Computed values

Q: What does DFT-PBEsol give for a freestanding sheet of As2Te3 (+1.6% biaxial strain in its plane) (remark: without LO-TO splitting)?
A: The highest phonon wavenumber at q = 0 (without LO–TO splitting) is 208 cm^-1.

Q: What does DFT (r2SCAN) give for CrTi2VC4 (space group C2/m, No. 12) (-0.8% biaxial strain in the (100) plane)?
A: The a is 9.951 Å, the b lattice parameter is 2.946 Å, the lattice constant c is 5.108 Å, the volumetric mass density is 5.552 g/cm³, the average nearest-neighbor distance ⟨dNN⟩ is 2.080 Å and the min. Ti–1NN distance is 2.128 Å.

Task: estimate the MACE-MPA-0 (machine-learned potential) result for Ge3S2Se (space group P-3m1, No. 164).
Answer: Hill-averaged shear modulus GH 32.31 GPa, polycrystalline Young's modulus (Hill) 83.44 GPa, second-order elastic constant C11 107.7 GPa, second-order elastic constant C12 38.35 GPa, second-order elastic constant C13 53.88 GPa and second-order elastic constant C33 91.63 GPa

Task: estimate the MACE-MPA-0+D3(BJ) (machine-learned potential) result for α-BeCl2 (+1% biaxial strain in the (100) plane).
Answer: lowest ω_opt(Γ) (< 0 if imaginary) 63.83 cm^-1

Task: estimate the MACE-MPA-0+D3(BJ) (machine-learned potential) result for Cu2InGaO4 (space group P-3m1) (-2.4% biaxial strain in the (0001) plane).
Answer: volume per atom 12 Å^3/atom

Task: estimate the DFT (LDA) result for RbCaBr2I (space group Pmma, No. 51) (+2.4% uniaxial strain along [001], other dimensions held) (remark: doubtful).
Answer: harmonic average of the effective mass of holes over crystal directions 1.049 m₀

Task: estimate the GFN1-xTB (tight binding) result for Si3C2Ge (space group P3m1, No. 156) (at 20 GPa).
Answer: computed electronic band gap 0.0 eV

Task: estimate the hybrid DFT (HSE06) result for ScSbSeTe2 (space group P2_1/m, No. 11) (-1.5% biaxial strain in the (001) plane).
Answer: computed direct band gap 1.545 eV

Q: What does PBEsol+D3(BJ) give for GaBP2 (space group R3m) (remark: without LO-TO splitting)?
A: The highest phonon wavenumber at q = 0 (without LO–TO splitting) is 735 cm^-1.

Q: What does DFT (r2SCAN) give for Y2ScAlN4 (space group R-3m, No. 166) (+1.5% biaxial strain in the (10-10) plane, other dimensions held)?
A: The energy difference ΔE with respect to the unstrained lattice is 7.790 meV/atom and the average in-plane stress (σxx + σyy)/2 (tensile > 0) is 6.570 GPa.

Q: What does MACE-MPA-0 (machine-learned potential) give for TaTiRu3Co3 (space group P4mm, No. 99)?
A: The volume per atom is 13 Å^3/atom.

Q: What does DFT-PBEsol give for brookite (TiO2) (-1.6% biaxial strain in the (010) plane)?
A: The volume per atom is 11 Å^3/atom.
As measured, unstrained TiO2 (Pbca) has a volume of 10.72 Å³/atom (diffraction).

Task: estimate the DFT (LDA) result for a freestanding sheet of GeSe (+2.25% uniaxial strain along a shortest lattice vector).
Answer: lowest ω_opt(Γ) (< 0 if imaginary) 43.92 cm^-1

Q: What does DFT-PBE give for Ti4ZnPbC2 (space group P-6m2, No. 187) (-3% uniaxial strain along [11-20], other dimensions held)?
A: The energy difference ΔE with respect to the unstrained lattice is 12.18 meV/atom and the uniaxial stress (tension positive) is -8.889 GPa.

Q: What does HSEsol give for a sheet of PbTiCl3I3 (+0.8% biaxial strain in its plane)?
A: The ionization potential (IP) is 7.1 eV.

Q: What does DFT-PBEsol give for RhCoPt2 (space group C2/m, No. 12) (-1% uniaxial strain along [001])?
A: The maximum first-shell bond length around platinum is 2.712 Å and the strain averaged over the two transverse directions is 0.295 %.